[HSE06@PBE] defect chalcopyrite CdGa2Se4 (space group I-4): computed Eg = 2.27 eV; vs measured: band gap 2.43 eV